Computed values

formula & space group & system & measured & theory & remark & result \\
\hline
(110) monoclinic ZrSrO$_3$ surface & C2/c, No. 15 & 11.1 Å film & - & HSE06 & - & surface energy γ 1.57 J/m^2 \\
(010) orthorhombic Ga$_5$NiPdSr surface & Imm2, No. 44 & 7.1 Å film & - & PBEsol & - & surface energy γ 1.19 J/m^2 \\
triclinic RbSeS$_2$ & P1, No. 1 & - & - & MGGAC & - & average electron effective mass 0.84 m_e \\
TiTa2 & I4/mmm & (110) surface, 9.3 Å film & - & HSE06 & - & calculated band gap 0.00 eV \\
monoclinic Sb$_2$S$_3$ & P2$_1$/m, No. 11 & two-dimensional (2D) nanosheet, 2 layers & - & r2SCAN+D3(BJ) & - & electron affinity χ 3.95 eV \\
Pb3S2Se & C2/c & (010) surface, 19.0 Å film & - & HSE06 & - & calculated minimum direct band gap 0.659 eV \\
monoclinic ordered GeSe$_{0.25}$Te$_{0.75}$ & P2/c, No. 13 & - & - & BEEF-vdW & doubtful: it includes the strain energy of another functional's geometry & enthalpy of formation -0.09 eV per atom \\
1T-TiS$_2$ & - & Hf substituting for Ti, 1 in 9 & TiS2 (P-3m1): band gap = 0.3 eV (give or take 0.1, an indirect gap, at an unstated temperature, by angle-resolved photoemission, on a nearly stoichiometric sample) & B1WC & - & calculated widest DOS gap near the Fermi level E$_F$ 0.764 eV; calculated energy gap between occupied and unoccupied states 0.764 eV \\
Hf2Sb & I4/mmm & (001) surface, 18.9 Å film & - & LDA & - & work function 4.29 eV \\
CdGePAs & I212121 & - & - & PBEsol & - & lattice parameter a 5.776 Å; lattice parameter b 5.860 Å; cell length c 11.11 Å; crystallographic density D$_x$ 5.137 g cm⁻³; ⟨d$_{NN}$⟩ 2.424 Å; mean nearest-neighbour (NN) distance of cadmium for a coordination number of 4 2.576 Å \\
rhombohedral Cr$_6$LaS$_8$ & R$\bar{3}$, No. 148 & - & - & r2SCAN & - & electronic DOS in a window of about ±0.4 eV centered on the Fermi energy 0.424 states/eV per atom \\
orthorhombic ZnCd$_5$S$_4$Te$_2$ & Pmm2, No. 25 & - & - & r2SCAN & - & enthalpy of formation -0.70 eV per atom \\